Compound & Symmetry & Case & Theory & Remark & Result & measured \\
\hline
Rb2KMg2F7 & I4/mmm & - & TDDFT on the F centre (PBE0, in an embedded cluster) & - & mean F-band absorption energy E$_{abs}$ from time-dependent DFT 3.46 eV; TDDFT transition energy of the lowest F-center sub-band 3.42 eV; F-center band splitting (TDDFT) 0.14 eV & - \\
orthorhombic CsCuHfS$_{4}$Zn & Ama2, #40 & - & r2SCAN+rVV10 & - & net magnetic moment μ 0.00 μB per atom & - \\
tetragonal GdLiN$_{4}$Si$_{2}$ & I$\bar{4}$, #82 & - & r2SCAN & - & mean atomic volume 11.2 Å³/atom & - \\
orthorhombic B$_{4}$Ba$_{2}$In$_{4}$LaN$_{4}$ & Fmm2, #42 & - & r2SCAN & - & mean atomic volume 20.9 Å³/atom & - \\
rhombohedral Al$_{2}$GeMgO$_{6}$ & R3, #146 & - & r2SCAN & - & density ρ 4.56 g/cm³; ΔE vs. competing phases 46 meV per atom; cohesive energy of the solid 5.77 eV atom⁻¹ & - \\
hexagonal B$_{2}$CsNa$_{2}$Pt$_{6}$Sr & P6/mmm, #191 & - & r2SCAN & - & elastic shear modulus 39 GPa; E 100 GPa & - \\
tetragonal C$_{2}$NbZr & I4$_{1}$/amd, #141 & H$_{i}$ & r2SCAN & in a cell of 16 atoms & H binding energy (one added atom) -1.29 eV; ΔV$_{rel}$(H_i) 3.2 Å3 & - \\
tetragonal HfOsSn$_{2}$Zr & I4mm, #107 & - & r2SCAN & - & density ρ 10.56 g/cm³; ΔE vs. competing phases 303 meV per atom; cohesive energy of the solid 5.59 eV atom⁻¹; D(E$_{F}$) 0.66 per eV per atom & - \\
tetragonal FeHgPt$_{2}$ & P4/mmm, #123 & - & r2SCAN & - & site magnetic moment (max.) 3.43 Bohr magnetons; magnetisation μ$_{0M}$ 0.00 T; absolute value of the spin polarization at E$_{F}$ 0.00 %; E(lowest non-FM order) − E(FM) -17 meV per magnetic atom & - \\
hexagonal O$_{6}$PaRb$_{2}$Ta & P6$_{3}$/mmc, #194 & - & r2SCAN & - & formation energy from the elements -3.09 eV atom⁻¹ & - \\
tetragonal CsN$_{2}$Ta(101) surface & I$\bar{4}$2d, #122 & - & r2SCAN & may be polar & surface formation energy 1.37 J/m^2 & - \\
rhombohedral InN$_{5}$Ti$_{4}$(0001) surface & R$\bar{3}$m, #166 & - & r2SCAN & - & surface formation energy 0.46 J/m^2 & - \\
TaAg2Al5 & Pmma & - & r2SCAN & - & mean atomic volume 16.1 Å³/atom & - \\
triclinic Ag$_{8}$CuGa$_{8}$GdHg$_{14}$S$_{32}$ & P1, #1 & - & r2SCAN & - & mean atomic volume 23.6 Å³/atom & - \\
monoclinic AgS$_{3}$SrY & C2/m, #12 & - & r2SCAN & - & density ρ 4.52 g/cm³; ΔE vs. competing phases 4 meV per atom; cohesive energy of the solid 4.82 eV atom⁻¹ & - \\
rhombohedral Hf$_{16}$O$_{48}$RuZn$_{15}$ & R3, #146 & - & HSE06 & - & mean atomic volume 11.6 Å³/atom & - \\
monoclinic CuGeMo$_{2}$Zn$_{2}$ & C2/m, #12 & - & r2SCAN & - & density ρ 9.35 g/cm³; cohesive energy of the solid 3.65 eV atom⁻¹; D(E$_{F}$) 0.327 per eV per atom & - \\
monoclinic LaN$_{3}$SrTi & C2/c, #15 & Va$_{N}^{0}$, under nitrogen-rich conditions & r2SCAN & - & E$_{f}$ 4.01 eV & - \\
ZnBeF4 & Pnma & - & HSE06 & - & calculated energy band gap 7.78 eV & - \\
tetragonal AlInP$_{2}$ & P$\bar{4}$m2, #115 & face: (1 1 2) & a search for surface states (r2SCAN) & - & calculated total in-gap energy width of surface states 0.35 eV; calculated extension of filled surface states into the gap from the valence band edge 0.00 eV; calculated extension of empty surface states into the gap from the conduction band edge 0.35 eV & - \\
tetragonal LiMg$_{3}$N$_{8}$Zr$_{4}$ & P$\bar{4}$m2, #115 & - & r2SCAN & - & density ρ 5.05 g/cm³; ΔE vs. competing phases 85 meV per atom; cohesive energy of the solid 5.71 eV atom⁻¹; D(E$_{F}$) 0.24 per eV per atom & - \\
cubic Ba$_{2}$CeO$_{6}$Pt & Fm$\bar{3}$m, #225 & - & r2SCAN+U & - & mean atomic volume 15.0 Å³/atom & volume 14.86 Å³/atom (diffraction) \\
hexagonal Nb$_{3}$O$_{6}$Sc & P6$_{3}$22, #182 & - & r2SCAN0 & - & calculated energy band gap 2.77 eV & - \\
rhombohedral boron monoselenide (BSe) & R3m, #160 & - & r2SCAN+D4 & - & net magnetic moment μ 0.00 μB per atom & - \\